{"formula": "Ba2BiTaO6", "sg": "Pmm2", "xc": "PBE", "a [Å]": 4.079, "lattice parameter b [Å]": 8.041, "c [Å]": 5.572, "D_calc [g cm⁻³]": 6.911, "average nearest-neighbour interatomic distance [Å]": 2.140, "min. Bi–1NN distance [Å]": 2.207}
{"formula": "Nb10FeBi4Sb", "sg": "I422", "xc": "PBE", "a [Å]": 10.88, "c [Å]": 5.339}
{"formula": "Cs3FeCo2F9", "sg": "P6_3/mmc", "xc": "PBE+U", "a [Å]": 6.235, "c [Å]": 14.85}
{"formula": "Mo4SSe7", "sg": "Cm", "case": "external pressure of 2 GPa", "xc": "PBE+D3(BJ)", "a [Å]": 25.41, "lattice parameter b [Å]": 3.240, "c [Å]": 5.609, "D_calc [g cm⁻³]": 7.143, "average nearest-neighbour interatomic distance [Å]": 2.487, "min. S–1NN distance [Å]": 2.396}
{"formula": "Si6Ge5Sn", "sg": "P3m1", "case": "uniaxial [0001] strain of -2%", "xc": "PBEsol", "a [Å]": 3.987, "c [Å]": 19.16, "D_calc [g cm⁻³]": 4.093, "average nearest-neighbour interatomic distance [Å]": 2.394, "min. Ge–1NN distance [Å]": 2.378, "longest Ge–neighbour distance in the first coordination sphere [Å]": 2.530}
{"formula": "Zn2Ge2AsP3", "sg": "C2", "case": "external pressure of 3 GPa", "xc": "r²SCAN", "a [Å]": 12.01, "lattice parameter b [Å]": 5.428, "c [Å]": 5.448, "D_calc [g cm⁻³]": 4.650, "average nearest-neighbour interatomic distance [Å]": 2.326, "min. As–1NN distance [Å]": 2.396}
{"formula": "LiWRu2", "sg": "Fm-3m", "xc": "PBE", "a [Å]": 6.039, "D_calc [g cm⁻³]": 11.85, "average nearest-neighbour interatomic distance [Å]": 2.615}
{"formula": "AlB2N2P", "sg": "Cm", "case": "-1.5% uniaxial strain along [001]", "xc": "PBE+D3(BJ)", "a [Å]": 10.83, "lattice parameter b [Å]": 2.905, "c [Å]": 4.775, "D_calc [g cm⁻³]": 2.405, "average nearest-neighbour interatomic distance [Å]": 1.591, "min. Al–1NN distance [Å]": 1.791}
{"formula": "Ca2Mn2SiGe3", "sg": "Immm", "xc": "PBE", "a [Å]": 4.507, "lattice parameter b [Å]": 8.917, "c [Å]": 15.66}
{"formula": "WNbAl6", "sg": "C2/m", "case": "external pressure of 8 GPa", "xc": "PBEsol", "a [Å]": 9.057, "lattice parameter b [Å]": 3.787, "c [Å]": 7.417, "D_calc [g cm⁻³]": 6.278, "average nearest-neighbour interatomic distance [Å]": 2.640, "mean W-site bond distance (CN = 12) [Å]": 2.733}
{"formula": "Fe13Mn3", "sg": "P4/mmm", "case": "-0.75% biaxial strain in the (001) plane", "xc": "PBEsol", "a [Å]": 5.536, "c [Å]": 5.578, "D_calc [g cm⁻³]": 8.654, "average nearest-neighbour interatomic distance [Å]": 2.400, "min. Fe–1NN distance [Å]": 2.397, "longest Fe–neighbour distance in the first coordination sphere [Å]": 2.409}
{"formula": "h-YFeO3", "sg": "P6_3/mmc", "experiment": "a = 3.51, c = 11.759 Å (Rietveld refinement of powder diffraction); YFeO3 (perovskite, Pnma): density = 5.667 g/cm³ (from unit-cell volume)", "xc": "r²SCAN", "remark": "not the ground state", "a [Å]": 3.545, "c [Å]": 11.62, "D_calc [g cm⁻³]": 5.063, "average nearest-neighbour interatomic distance [Å]": 2.014, "min. Y–1NN distance [Å]": 2.272, "longest Y–neighbour distance in the first coordination sphere [Å]": 2.272}
{"formula": "In6Ga2Te7S", "sg": "Amm2", "case": "uniaxial [100] strain of -1%", "xc": "r²SCAN", "a [Å]": 6.851, "lattice parameter b [Å]": 12.05, "c [Å]": 12.08, "D_calc [g cm⁻³]": 5.841, "average nearest-neighbour interatomic distance [Å]": 2.826, "min. S–1NN distance [Å]": 2.494}
{"formula": "CuNiVF6", "sg": "P42nm", "xc": "PBE+U", "a [Å]": 4.800, "c [Å]": 9.607}
{"formula": "RbAgNiO2", "sg": "Cccm", "xc": "PBE+U", "a [Å]": 9.514, "lattice parameter b [Å]": 10.31, "c [Å]": 6.825}
{"formula": "V2Cd9Ga3", "sg": "P-3m1", "xc": "PBE", "a [Å]": 6.026, "c [Å]": 9.289}